Simulation summary

compound & space group & case & functional & theoretical minimum vertical band gap [eV] & lab value \\
\hline
MgZnSbI & P3m1 & - & r2SCANh & 0.564 & - \\
SnGeSiS6 & Cc, No. 9 & at 3 GPa & PBE0@PBE & 3.416 & - \\
Mg2Pb & Fm-3m & at 3 GPa & HSE06+D3(BJ) & 1.068 & - \\
Ge3SnZr2O9 & Cmmm, No. 65 & at 12 GPa & DFT-PBEsol & 1.776 & - \\
Sc2GeSiO7 & Cm & - & MS2 & 5.117 & - \\
SiGe & P3m1, No. 156 & +1.5% uniaxial strain along [0001] & HSE06@PBE & 1.122 & - \\
Pb2SSe & R-3m, No. 166 & - & HSEsol & 0.633 & PbS0.5Se0.5 (alloy, Fm-3m): band gap = 0.33 eV (300 K) \\
Cs2InBiBrCl5 & I4mm & - & PBE0@PBE & 2.559 & - \\
Tl2Cd2Cl3I3 & P-4m2, No. 115 & - & DFT-HSE06 & 2.376 & - \\
lanthanum yttrium oxide & P3m1, No. 156 & - & TPSS & 4.616 & - \\
tungsten difluoride dioxide & Pmc2_1, No. 26 & +2% biaxial strain in the (100) plane, other dimensions held & HSE06@PBE & 4.978 & - \\
InGa3Al2P6 & P3m1, No. 156 & - & HSE06@PBE & 2.057 & - \\
Sn3MgO4 & Amm2, No. 38 & - & LAK & 2.563 & - \\
GeSi3O8 & C2/m, No. 12 & +2% biaxial strain in the (010) plane & GLLB-SC & 6.318 & - \\
Cs2AgBiCl6 double perovskite & Fm-3m & - & GLLB-SC & 4.238 & - \\
NaYAsBr & R3m, No. 160 & at 4 GPa & PBEsol0 & 3.279 & - \\
TiSnS4 & P-3m1, No. 164 & +2.4% biaxial strain in the (0001) plane, other dimensions held & PBEsol0 & 1.828 & - \\
InAl2N3 & P6_3mc, No. 186 & +1.12% shear strain between [1-100] and [0001] & HSE06@PBE & 2.443 & - \\
CdZnO2 & P3m1, No. 156 & +1% biaxial strain in the (0001) plane & rSCAN & 0.380 & - \\
β-lithium gallate & - & - & HSE06@PBE & 4.841 & band gap = 5.6 eV (orthorhombic) \\
LaH2F & P6/mmm & -1% uniaxial strain along [11-20] & PW91 & 2.500 & - \\
InGa3TeSe3 & P3m1, No. 156 & - & DFT-r2SCAN & 0.240 & - \\
SnMgO2 & P21/m & -1.5% biaxial strain in the (001) plane, other dimensions held & PBE0@PBE & 3.754 & - \\
theta-Al2O3 & C2/m & +1% uniaxial strain along [010], other dimensions held & PBE0 & 7.183 & unstrained Al2O3 (α, R-3c): band gap = 8.7 eV (single crystal) \\